Simulation summary

[PBEsol] Ca2CdO3 (space group C2/m): volume = 13 Å3/atom
[PBEsol] Ba3SiAlSn2 (space group Imm2, #44): volume = 33 Å3/atom
[PBEsol] TiCo2Ni (space group I-4m2, #119): volume = 11 Å3/atom
[PBEsol] Ag4ZnCdO8 (space group F-43m, #216): volume = 13 Å3/atom
[MACE-MPA-0 (machine-learned potential)] RbCs5As2 (space group P3m1, #156): volume = 49 Å3/atom
[PBEsol] Cu2GeS3 (space group Imm2, #44): volume = 18 Å3/atom
[HSE06] CuPTe3 (space group Cmc2_1, #36): volume = 27 Å3/atom
[PBEsol] FeNiGa2 (space group P4/mmm, #123): volume = 12 Å3/atom
[PBEsol] CsRbK2Sr4Bi4 (space group I4mm, #107), (001) plane strained biaxially by -0.8%: volume = 46 Å3/atom
[PBEsol] Mg3Hg2Te5 (space group I-4m2): volume = 34 Å3/atom
[r2SCAN] Mn6Ge2P (space group P-62m, #189), ferromagnetic order (remark: doubtful: it relaxed to a cell whose proportions differ from the given one's by over 8%): volume = 13 Å3/atom
[r2SCAN] Sr2ZrBiO6 (space group P21/c), +0.75% uniaxial strain along [010]: volume = 15 Å3/atom
[r2SCAN] Ag4Co3IrTe8 (space group R-3m, #166), (0001) plane strained biaxially by -1%: volume = 25 Å3/atom
[PBEsol] Cd4HgS4Te (space group Cm), -0.8% biaxial strain in the (001) plane: volume = 26 Å3/atom
[PBE0] LaRuSbO6 (space group P312, #149): volume = 14 Å3/atom
[HSE06] AuCuSb (space group F-43m, #216): volume = 20 Å3/atom
[PBEsol] Sn3CdS4 (space group Pm-3m, #221), (001) plane strained biaxially by -0.8%: volume = 22 Å3/atom
[r2SCAN] CoIn3 (space group P4_2/mnm, #136), (100) plane strained biaxially by -0.8%: volume = 20 Å3/atom [measured: unstrained CoIn3 (P42/mnm): volume = 20.70 Å³/atom (diffraction)]
[PET-MAD-S 1.6 (machine-learned potential)] PdSn4 (space group Ccce, #68): volume = 24 Å3/atom [measured: volume = 23.55 Å³/atom (diffraction)]
[optPBE-vdW] HfCo2P2 (space group I4/mmm, #139): volume = 13 Å3/atom
[LDA] B2 CdO: volume = 11 Å3/atom [measured: CdO (Fm-3m): volume = 12.94 Å³/atom (diffraction)]
[HSE06] Mo7Ru (space group Im-3m, #229): volume = 15 Å3/atom
[r2SCAN] Ta5Re3 (space group P4/mmm, #123): volume = 17 Å3/atom
[MACE-MPA-0 (machine-learned potential)] α-B (space group R-3m, #166): volume = 7 Å3/atom [measured: volume = 7.32 Å³/atom (diffraction)]
[r2SCAN] RhIn2 (space group Fddd): volume = 20 Å3/atom
[SCAN+rVV10] TiMo2Si3C6 (space group P3m1, #156): volume = 11 Å3/atom
[r2SCAN] Zn8S5Se2Te (space group P3m1), -0.75% biaxial strain in the (0001) plane: volume = 21 Å3/atom
[r2SCAN] CoAg (space group P4/nmm, #129) (remark: doubtful: it relaxed to a cell whose proportions differ from the given one's by over 8%): volume = 14 Å3/atom
[r²SCAN+rVV10] Mg3Cd2S5 (space group R3m, #160): volume = 20 Å3/atom
[PBEsol] InGa6Sb5As2 (space group R3m, #160), (0001) plane strained biaxially by -1.5%: volume = 27 Å3/atom
[LDA] NiSnBi (space group R-3m): volume = 22 Å3/atom
[LDA] orthorhombic PdSi, 3 GPa: volume = 14 Å3/atom [measured: PdSi (Pnma) at ambient pressure: volume = 14.65 Å³/atom (diffraction)]